We ran r2SCAN+U on ZnNiFe4O8 (R3m) (remark: without LO-TO splitting) and found that its highest optical phonon frequency at Γ is 664 cm⁻¹.
When Sr4TeS3 (R-3m) is calculated with r2SCAN+rVV10 (remark: without LO-TO splitting), the highest optical phonon frequency at Γ is 264 cm⁻¹.
We ran r²SCAN on DyTaO4 (C2/c) (remark: without LO-TO splitting) and found that its highest optical phonon frequency at Γ is 822 cm⁻¹.
We ran r2SCAN+rVV10 on ordered Sn0.75Ge0.25Te (R3m) (remark: without LO-TO splitting) and found that its highest optical phonon frequency at Γ is 135 cm⁻¹.
When Cr4V2O9 (chromium vanadium oxide) (P-3c1) is calculated with r2SCAN+U (remark: without LO-TO splitting), the highest optical phonon frequency at Γ is 701 cm⁻¹.
When LiCa4B3N6 (Im-3m) is calculated with r²SCAN (remark: without LO-TO splitting), the highest optical phonon frequency at Γ is 1762 cm⁻¹.
We ran r²SCAN on SrBr2·H2O (Pnma) (remark: without LO-TO splitting) and found that its highest optical phonon frequency at Γ is 3690 cm⁻¹.
We ran r²SCAN on Ba2Zr3O8 (C2/m) (remark: without LO-TO splitting) and found that its highest optical phonon frequency at Γ is 649 cm⁻¹.
We ran r²SCAN on Bi3Cu2Sb3O14 (R-3m) (remark: has imaginary modes; without LO-TO splitting) and found that its highest optical phonon frequency at Γ is 782 cm⁻¹.
When lead(II) perrhenate (P31m) is calculated with r²SCAN (remark: without LO-TO splitting), the highest optical phonon frequency at Γ is 1012 cm⁻¹.
We ran r²SCAN on L21 Co2NbSn (remark: without LO-TO splitting) and found that its highest optical phonon frequency at Γ is 205 cm⁻¹.
When dibismuth tetroxide (I4_1/amd) is calculated with r²SCAN (remark: has imaginary modes; without LO-TO splitting), the highest optical phonon frequency at Γ is 487 cm⁻¹.
When Fe2Co3 (I4/mmm) is calculated with r²SCAN (remark: without LO-TO splitting), the highest optical phonon frequency at Γ is 306 cm⁻¹.
We ran r²SCAN on SrRuIrO6 (P312) (remark: without LO-TO splitting) and found that its highest optical phonon frequency at Γ is 658 cm⁻¹.
When Ca2ZnHfS5 (calcium zinc hafnium sulfide) (Cmc2_1) is calculated with r²SCAN (remark: without LO-TO splitting), the highest optical phonon frequency at Γ is 362 cm⁻¹.
When BaCu2Si2O7 (Pnma) is calculated with r²SCAN (remark: without LO-TO splitting), the highest optical phonon frequency at Γ is 1017 cm⁻¹.
When TlGdTe2 (R-3m) is calculated with r2SCAN+rVV10 (remark: without LO-TO splitting), the highest optical phonon frequency at Γ is 142 cm⁻¹.
We ran r2SCAN+U on Ca5Cr3O12Cl (P63) (remark: without LO-TO splitting) and found that its highest optical phonon frequency at Γ is 944 cm⁻¹.
We ran r²SCAN on Sr3P14 (strontium phosphide) (P2_1/c) (remark: without LO-TO splitting) and found that its highest optical phonon frequency at Γ is 473 cm⁻¹.
We ran r²SCAN on Pr3TaO7 (Cmcm) (remark: has imaginary modes; without LO-TO splitting) and found that its highest optical phonon frequency at Γ is 857 cm⁻¹.
We ran r²SCAN on Ba4InNbO8 (barium indium niobium oxide) (Cmmm) (remark: without LO-TO splitting) and found that its highest optical phonon frequency at Γ is 769 cm⁻¹.
When AgBiZnF6 (silver bismuth zinc fluoride) (P-31c) is calculated with r²SCAN (remark: has imaginary modes; without LO-TO splitting), the highest optical phonon frequency at Γ is 423 cm⁻¹.
We ran r²SCAN on C54 titanium disilicide (Fddd) (remark: without LO-TO splitting) and found that its highest optical phonon frequency at Γ is 443 cm⁻¹.
We ran r²SCAN on Cu4CrSe4 (copper chromium selenide) (I-42m) (remark: without LO-TO splitting) and found that its highest optical phonon frequency at Γ is 273 cm⁻¹.
We ran r²SCAN on strontium disulfide (I4/mcm) (remark: without LO-TO splitting) and found that its highest optical phonon frequency at Γ is 485 cm⁻¹. As measured, SrS2 (C2/c) has a highest zone-centre phonon of 474 cm⁻¹ (nanostructure, Raman).
We ran r2SCAN+rVV10 on Ba4BiAsO (I4mm) (remark: without LO-TO splitting) and found that its highest optical phonon frequency at Γ is 268 cm⁻¹.
When GeV4S8 (F-43m) is calculated with r2SCAN+U (remark: without LO-TO splitting), the highest optical phonon frequency at Γ is 415 cm⁻¹. As measured, it has a highest zone-centre phonon of 454.9 cm⁻¹ (cubic lacunar spinel, single crystal, 100 K, infrared reflectivity).
We ran r²SCAN on Ca3Ag2F8 (calcium silver fluoride) (P2/m) (remark: without LO-TO splitting) and found that its highest optical phonon frequency at Γ is 411 cm⁻¹.
When Ca2Zn2As3 (calcium zinc arsenide) (C2/m) is calculated with r²SCAN (remark: without LO-TO splitting), the highest optical phonon frequency at Γ is 254 cm⁻¹.
When NaCuZr2F11 (sodium copper zirconium fluoride) (P-1) is calculated with r²SCAN (remark: without LO-TO splitting), the highest optical phonon frequency at Γ is 632 cm⁻¹.
We ran r2SCAN+U on La2NiO4 (lanthanum nickel oxide) (Cmce) (remark: has imaginary modes; without LO-TO splitting) and found that its highest optical phonon frequency at Γ is 691 cm⁻¹.
We ran r²SCAN on BaZn2F6 (barium zinc fluoride) (P-31m) (remark: without LO-TO splitting) and found that its highest optical phonon frequency at Γ is 442 cm⁻¹.